Calculated properties

PtSBr2 (P21/m) (+2% biaxial strain in the (100) plane, other dimensions held) was studied in HISS, where its calculated electronic band gap equals 2.54 eV.
Within HSE06, MgGa4O7 (C2/c, No. 15) (at p = 6 GPa) is found to have a calculated electronic band gap of 4.73 eV.
Within rev-vdW-DF2, Zr2TaRu6Al3 (Cmmm, No. 65) (fixed Zr2TaRu6In3 cell) is found to have a calculated electronic band gap of 0.00 eV.
W2HfSi2C5 (P3m1) (on the lattice of W2TiSi2C5) was studied in HSE06, where its calculated electronic band gap equals 0.00 eV.
Within AM05, bismuth oxyselenide (Bi2O2Se) (I4/mmm, No. 139) is found to have a calculated electronic band gap of 0.44 eV.
Within HSE06, YScF6 (Fm-3m) (on the lattice of YGaF6) is found to have a calculated electronic band gap of 9.81 eV.
Within SCAN0, CsYBiH (P3m1, No. 156) (fixed CsInBiH cell) is found to have a calculated electronic band gap of 3.15 eV.
Within HSE06, TaMo5 (Cmmm, No. 65) (biaxially strained by +2% in the (001) plane, cell otherwise fixed) is found to have a calculated electronic band gap of 0.00 eV.
Ag2Te2Se (C2/m, No. 12) (+3.6% [100]/[010] shear strain) was studied in HISS, where its calculated electronic band gap equals 0.00 eV.
CsRbCa2Bi2 (P4mm, No. 99) was studied in RS-DDH, where its calculated electronic band gap equals 1.60 eV.
Al2In2N2PAs (Pmm2) was studied in LDA, where its calculated electronic band gap equals 0.00 eV.
Li2TiSe3 (Imm2, No. 44) was studied in PBE0+SOC, where its calculated electronic band gap equals 3.09 eV.
Within LDA, ZrSnSe4 (C2/m, No. 12) (fixed ZrTiSe4 cell) is found to have a calculated electronic band gap of 0.00 eV.
Within HSE06, In2Al5P7 (R3m) is found to have a calculated electronic band gap of 1.89 eV.
Within HSE06, SnZn4Te5 (P3m1, No. 156) (remark: doubtful: the run may have ended in a false, metastable or unconverged electronic or spin state) is found to have a calculated electronic band gap of 0.24 eV.
Pt2AgCu (P4mm, No. 99) was studied in HSE06, where its calculated electronic band gap equals 0.00 eV.
Within HSE06, hafnium tin carbide (Hf2SnC) (R3m, No. 160) is found to have a calculated electronic band gap of 0.00 eV.
Ga2AlP3 (I-4m2) (+3% biaxial strain in the (001) plane, other dimensions held) was studied in DD-r2SCANH, where its calculated electronic band gap equals 2.23 eV.
Ag2HgGeS4 (I-42m) was studied in r²SCAN, where its calculated electronic band gap equals 0.55 eV.
Within optB86b-vdW, BN (P-6m2) is found to have a calculated electronic band gap of 4.31 eV. Measurements on it find an optical gap of 6.04 eV (deep-UV cryogenic micro-photoluminescence of the exciton).
Cd2OTe (I-42d) was studied in LDA, where its calculated electronic band gap equals 0.00 eV.
Within HSE06, BaIn5 (P6/mmm, No. 191) is found to have a calculated electronic band gap of 0.00 eV.
gamma-gallium selenide (+4.5% [11-20]/[1-100] shear strain) was studied in HISS, where its calculated electronic band gap equals 2.09 eV. In the lab, unstrained GaSe (R3m) shows a band gap of 2.1 eV (Photoluminescence).
rhombohedral ZnIn2S4 (R3m) (+1.5% biaxial strain in the (0001) plane) was studied in DD-RSH-CAM, where its calculated electronic band gap equals 1.49 eV. As measured, unstrained ZnIn2S4 (R3m) has a band gap of 2.99 eV (single crystal, 91 K, optical absorption).
CaCu4Sb2 (R-3m) was studied in HSE06, where its calculated electronic band gap equals 0.00 eV.
Within rev-vdW-DF2, Mo5S6Se4 (Cm, No. 8) is found to have a calculated electronic band gap of 0.86 eV.
KCuS (P-6m2, No. 187) was studied in r2SCAN0, where its calculated electronic band gap equals 2.50 eV.
Within HSE06, CaZn5P4 (P-3m1, No. 164) (remark: doubtful) is found to have a calculated electronic band gap of 0.38 eV.
Within HSE06, Sr2Sn4Te5S (C2/m, No. 12) is found to have a calculated electronic band gap of 0.87 eV.
K2Na2HfTe4 (C222, No. 21) was studied in evGW0@r2SCAN, where its calculated electronic band gap equals 3.80 eV.
magnesium metagermanate (MgGeO3) (C2/m, No. 12) was studied in MN12-L, where its calculated electronic band gap equals 3.68 eV. In experiments on MgGeO3 (Pbca), the optical gap is 5.68 eV (polycrystal, 295 K, diffuse reflectance).
BaMgTe2 (R-3m) was studied in B3PW91, where its calculated electronic band gap equals 2.53 eV.